[r2SCAN meta-GGA] CsCl-type iron rhodium: shear modulus μ = 86 GPa, modulus of elasticity = 227 GPa; vs measured: Young's modulus 170 GPa (measured Young's modulus)
[r2SCAN meta-GGA] Cu9Al (Pbcm): shear modulus μ = 52 GPa, modulus of elasticity = 141 GPa